1. Cu [Fm-3m]: PBE mean atomic volume 12.0 Å³/atom; vs experimental value: volume = 11.49 Å³/atom (180 K, diffraction)
2. Na2SeO4 [Fddd, orthorhombic]: SevenNet-l3i5 (machine-learned potential) mean atomic volume 14.6 Å³/atom; vs experimental value: volume = 13.94 Å³/atom (diffraction)
3. HgBiAlTe4 [I-4]: PET-OMAD-S (machine-learned potential) mean atomic volume 33.9 Å³/atom
4. Ba2TiSnO6 [Fm-3m, cubic]: PBEsol mean atomic volume 13.3 Å³/atom
5. K2RbBiCl6 [Fm-3m, cubic]: optB88-vdW mean atomic volume 37.5 Å³/atom
6. IrRhAl6 [P-6m2, hexagonal]: r2SCAN mean atomic volume 14.3 Å³/atom
7. SnGeSi8 [R3m, rhombohedral]: PBEsol mean atomic volume 21.6 Å³/atom
8. Cs2AgBiCl6 [Fm-3m, cubic], pressure: 4 GPa: PBE mean atomic volume 29.3 Å³/atom; vs experimental value: Cs2AgBiCl6 (Fm-3m) at ambient pressure: volume = 31.43 Å³/atom (293 K, diffraction)